We ran PBEsol on rocksalt lead(II) selenide (Fm-3m, No. 225) (under biaxial strain of +2% in the (111) plane) and found that its volume is 30 Å³ per atom. Experiment gives unstrained PbSe (Fm-3m) a volume of 28.71 Å³/atom (diffraction).
We ran SevenNet-0 (machine-learned potential) on MoCrC2 (P-3m1) and found that its formation energy is 0.0 eV per atom.
When beta-silicon nitride (P63/m, No. 176) (under biaxial strain of +3.6% in the (0001) plane) is calculated with PBEsol, the volume is 11 Å³ per atom. Experiment gives unstrained Si3N4 (P63/m) a volume of 10.39 Å³/atom (200 K, diffraction).
We ran PBEsol on epsilon-Bi2O3 (Pccn) (+0.5% biaxial strain in the (100) plane) and found that its longest distance from Bi to its first shell of neighbours is 2.537 Å and its strain normal to the (100) plane is -0.546 %.
When Na4AgTl3 (P-4m2) is calculated with PBEsol, the volume is 25 Å³ per atom.
We ran WC on MoNi (P4/mmm, No. 123) (under biaxial strain of +0.8% in the (001) plane) and found that its density of states within about 0.2 eV of the Fermi level is 1.065 states/eV per atom and its mean Fermi velocity is 3.864 10⁵ m/s.
When cubic BaTiO3 (Pm-3m) (-0.5% uniaxial strain along [110]) is calculated with PW91+U, the calculated smallest direct gap is 2.156 eV. As measured, unstrained BaTiO3 (Pm-3m) has a band gap of 3.41 eV (thermal gap from high-temperature equilibrium conductivity (above 600 C), conductivity minimum vs PO2).
We ran MACE-MPA-0 (machine-learned potential) on rocksalt tin monophosphide (-4.5% uniaxial strain parallel to [001]) and found that its volume is 21 Å³ per atom.
When Li2SeO3 (Cc, No. 9) is calculated with MACE-MPA-0 (machine-learned potential) (remark: without LO-TO splitting), the highest zone-center phonon frequency is 755 cm⁻¹.
When CoMnSSe (R3m, No. 160) is calculated with r²SCAN, the net magnetic moment is 0.3 μB per atom.
When alpha-lead(II) fluoride (Pnma, No. 62) is calculated with LDA, the calculated smallest direct gap is 4.381 eV. Measurements on PbF2 (cubic, Fm-3m) find a band gap of 5.0 eV.
When Na2FBr (Pmmn, No. 59) is calculated with PBE, the lattice constant a is 3.681 Å, the lattice constant b is 5.684 Å, the lattice constant c is 7.748 Å, the density is 2.968 g/cm³, the mean distance to the nearest neighbour is 2.508 Å and the shortest distance from Na to its first shell of neighbours is 2.340 Å.